crystal, symmetry, system, method, remark, result, experiment
Ca3MgC6, Pm, -, vdW-DF-cx, -, calculated band gap 1.12 eV, -
NbFe₅, F4̄3m, 6 GPa, optB86b-vdW, -, "near-Fermi-level density of states (DOS, window half-width ≈ 0.2 eV) 1.207 states/eV per atom; degree of spin polarisation around EF -41.24 %; largest local magnetic moment (spin contribution) 2.595 μ_B", -
Na₅H₄Cl, Immm, -, r²SCAN, -, formation energy from the elements -0.61 eV/atom, -
Rb₂MgGeTe₄, I4̄2m, "(100)-plane biaxial strain: +1.6%, cell clamped out of plane", PBEsol, without LO-TO splitting, highest-frequency Γ mode without LO–TO splitting 254 1/cm, -
D022 VNi₃, -, +1.5% equibiaxial strain in (001), TM, -, V/N 11.0 A^3/atom, unstrained VNi3 (I4/mmm): volume = 11.14 Å³/atom (diffraction)
BaSrAg₂S₂Se, Cm, -, HSE12, -, calculated direct band gap 2.278 eV, -
Mo₃WO₈, Pm3̄m, -, optB88-vdW, "doubtful: a missing or small moment may come from starting with too little spin, or none", "near-Fermi-level density of states (DOS, window half-width ≈ 0.4 eV) 0.510 states/eV per atom; degree of spin polarisation around EF -30.48 %; largest local magnetic moment (spin contribution) 1.774 μ_B", -
Y₃GeSe₂, C2/m, -, r²SCAN, -, V/N 24.6 A^3/atom, -
β-V₂O₅, P2₁/m, under uniaxial strain of -1.2% in the [100] direction, rVV10, -, "elastic strain energy 0.819 meV atom⁻¹; σ (uniaxial, tension positive) -1.909 GPa", -
4H-SnS₂, P6₃mc, strained +1.5% in shear between [11̄00] and [112̄0], r2SCAN+D3(BJ), without LO-TO splitting, highest-frequency Γ mode without LO–TO splitting 363 1/cm, "unstrained SnS2 (P-3m1): highest zone-centre phonon = 339 cm⁻¹ (single crystal, room-temperature far-infrared reflectivity)"
AlGaN2, P3m1, 4 + 4 superlattice, AM05, -, calculated band gap 2.53 eV, -
Cs₃KAg₂Sb₂, Pm, -, PBEsol, doubtful, mean electronic dielectric constant ε∞ 7.277; polarization-averaged long-wavelength refractive index 2.697, -
La₃CuN₃, P4/mmm, -, r²SCAN, -, V/N 17.7 A^3/atom, -
BaThF₆, Fm3̄m, -, HISS, -, calculated band gap 9.25 eV, -
Ba2AuAs, R-3m, -, r²SCAN, -, calculated direct band gap 0.811 eV, -
La₄Sb₂S₃, P3̄m1, -, PET-OMAD-S+D3(BJ) (machine-learned potential), -, lowest Γ-point phonon frequency excluding acoustic modes (imaginary reported as negative) 50.60 1/cm, -
Y2PtAl3, R-3m, -, PBEsol, -, bulk modulus K 105 GPa, -
HfZrN2Se, C2/m, -, HSE06, -, V/N 15.1 A^3/atom, -
Na₂LiRhH₆, P3̄m1, +1.6% equibiaxial strain in (0001), r²SCAN, -, elastic strain energy 1.114 meV atom⁻¹; half-trace of the in-plane stress tensor (compression negative) 0.941 GPa, -
SrCaPt2Zn, Imm2, -, HSE06, -, V/N 22.4 A^3/atom, -
LaMoN₃, Pmc2₁, -, HSE06, -, V/N 13.7 A^3/atom, -
LaLuSbTe, R3m, -, HSE06, without LO-TO splitting, highest-frequency Γ mode without LO–TO splitting 155 1/cm, -
MoCoRh5In, Pmmm, -, HSEsol, -, "near-Fermi-level density of states (DOS, window half-width ≈ 0.2 eV) 0.462 states/eV per atom; degree of spin polarisation around EF 12.07 %; largest local magnetic moment (spin contribution) 2.248 μ_B", -
TiSnSe₂Te₂, C2/m, in the unit cell of HfSnSe₂Te₂, optB88-vdW, -, "near-Fermi-level density of states (DOS, window half-width ≈ 0.2 eV) 0.582 states/eV per atom", -